Compound & Symmetry & System & Functional & Remark & Result & experiment \\
\hline
scheelite-type RbO₄I & - & (100) surface, 9.0 Å film & DFT-r2SCAN & doubtful: two programs disagree under PBEsol & computed band-gap energy 2.7 eV & - \\
ordered Hg₀.₅Zn₀.₅Te & Pna2₁ & (100) surface, 7.7 Å film & DFT-HSE06 & - & conduction band minimum below the vacuum level 3.7 eV & - \\
ordered Zr₀.₅Ti₀.₅O₂ & Cm & - & DFT-HSE06 & - & computed band-gap energy 4.6 eV & Zr0.5Ti0.5O2 (alloy, Pbcn): band gap = 3.65 eV (diffuse reflectance at room temperature) \\
CrIr₃ & Pmmn & (100) surface, 8.5 Å film & DFT-PBEsol & - & net spin moment 0.1 Bohr magnetons per atom & - \\
VWPd4 & P4/mmm & (101) surface, 10.6 Å film & r2SCAN+rVV10 & doubtful & vacuum work function 4.6 eV & - \\
MgNi₄Sb & F-43m & substitutional indium impurity at the magnesium site, 1 in 4 & DFT-PBEsol & - & DOS within ~0.4 eV of E_F 0.980 states/eV per atom & - \\
HgZn4S3Se2 & Imm2 & (100) surface, 3.9 Å film & DFT-HSE06 & - & mean nearest-neighbour (NN) spacing 2.322 Å; z_max − z_min of the slab's atomic positions 2.689 Å; minimum interatomic distance 2.250 Å & - \\
NaMn₃O₆ & C2/m & (010) surface, 8.4 Å film & SOGGA & doubtful: it includes the strain energy of another functional's geometry & surface energy 1.3 J/m2 & - \\
AuAgSb & F-43m & - & DFT (LDA) & - & DOS within ~0.4 eV of E_F 0.331 states/eV per atom & - \\
Ce₂SeF₄ & R-3m & - & DFT-PBEsol & - & cell parameter a 4.092 Å; lattice parameter c 22.73 Å & a = 4.144, c = 23.09 Å (X-ray diffraction) \\
Hf₄Co₇Ge₆ & Im-3m & - & DFT (LDA) & - & DOS within ~0.4 eV of E_F 0.525 states/eV per atom & - \\
InAl₃P₂As₂ & Cm & - & DSH & - & computed widest band gap in the vicinity of the Fermi level 2.283 eV; computed energy separation between the highest filled and lowest empty states 2.283 eV & - \\
MnBiO₄ & Cmmm & (010) surface, 13.5 Å film & DFT-HSE06 & - & computed band-gap energy 0.0 eV & - \\
CNAS (Ca₃Al₃Si₂NbO₁₄) & - & substitutional lead impurity at the aluminum site, 1 in 6 & WC & - & net magnetic moment of the simulation cell (spin only) 0.999 Bohr magnetons; largest local spin magnetic moment μ_spin 0.127 Bohr magnetons & - \\
YZrHCl & R3m & - & PET-MAD-S 1.6 (machine-learned potential) & - & Hill-averaged shear modulus G_H 36.86 GPa; isotropic Young's modulus in the Voigt–Reuss–Hill (VRH) scheme 93.13 GPa; elastic stiffness constant C11 111.3 GPa; elastic stiffness constant C12 52.63 GPa; elastic stiffness constant C13 24.84 GPa; elastic stiffness constant C33 164.6 GPa & - \\
LaNiAuSn₂ & Cmme & - & r2SCAN+SOC & - & DOS within ~0.4 eV of E_F 0.399 states/eV per atom & - \\
ZrIn₃ & I4/mmm & (100) surface, 10.6 Å film & MS-B86bl & - & vacuum work function 4.1 eV & - \\
Fr2RbSb & P63/mmc & (0001) surface, 18.0 Å film & r2SCAN+D3(BJ) & - & computed minimum direct energy gap 0.506 eV & - \\
Ru₄Pd₂Ni₂Si₇Ge & Cm & - & GAM & - & DOS within ~0.4 eV of E_F 0.345 states/eV per atom & - \\
TaMnCo₂ & Fm-3m & (110) surface, 6.2 Å film & DFT-r2SCAN & - & net spin moment 1.2 Bohr magnetons per atom & - \\
RuP₃ & P-1 & substitutional tin impurity at the phosphorus site (site 4 of 6), 1 in 36 & DFT-r2SCAN & - & cell parameter a 5.916 Å; length of lattice vector b 6.002 Å; lattice parameter c 8.146 Å; average distance from the impurity site to the 4 nearest atoms 2.450 Å; per-atom volume change ΔV/V_0 1.698 % & - \\
zircon-type LuCrO₄ & - & neutral lutetium-site vacancy, 36-atom cell & PBEsol+DMFT & - & long-time d-shell moment in the paramagnet (maximum over sites) 1.678 Bohr magnetons; largest instantaneous d-shell magnetic moment 2.177 Bohr magnetons & - \\
LiBaBi & P6₃/mmc & - & DFT-PBEsol & - & formation energy from the elements -0.9 eV per atom & - \\
rock-salt stannous telluride & - & substitutional nitrogen impurity at the tellurium site, 1 in 16 & DFT-r2SCAN & - & cell parameter a 6.354 Å; average distance from the impurity site to the 6 nearest atoms 3.003 Å; per-atom volume change ΔV/V_0 -0.814 % & - \\
MgY₂Pd₃Al₄ & P-4m2 & neutral yttrium antisite on the magnesium site, 40-atom cell & DFT-PBEsol & - & DOS within ~0.4 eV of E_F 0.582 states/eV per atom & - \\
Ta₄NbCN₄ & P3m1 & neutral tantalum-site vacancy (site 2 of 4), 40-atom cell, from the pure elements & vdW-DF-cx & doubtful: it includes the strain energy of another functional's geometry & ΔE_f 4.1 eV & - \\
Co3Pt2Pd2Ni & P-4m2 & Cu substituting for Pd, 1 in 8 & DFT-r2SCAN & - & DOS within ~0.4 eV of E_F 0.859 states/eV per atom; spin polarization ratio near the Fermi energy -65.93 %; net magnetic moment of the simulation cell (spin only) 34.14 Bohr magnetons; largest local spin magnetic moment μ_spin 2.221 Bohr magnetons & - \\
CdIn₅Al₂Sb₈ & C2 & close pair & DFT-PBEsol & doubtful & pairwise interaction energy ΔE_int (positive = repulsive) 0.109 eV & - \\
CaSn₂Ge₂O₉ & C2 & - & DFT-HSE06 & - & formation energy from the elements -1.8 eV per atom & - \\
Y₂NBi & - & (100)-oriented slab, about 11 Å thick (on the ordered crystal's own axes), with Lu for the outermost Y & DFT-HSE06 & doubtful: the k-points may have missed a band edge, or a crossing of bands & computed minimum direct energy gap 0.160 eV & - \\
CoPd₂ & I4/mmm & - & DFT-PBEsol & - & average volume per atom 13 Å3/atom & - \\
Ba₂AgAuAs₂ & P-6m2 & - & DFT-PBEsol & without LO-TO splitting & highest optical phonon frequency at Γ 171 cm^-1 & - \\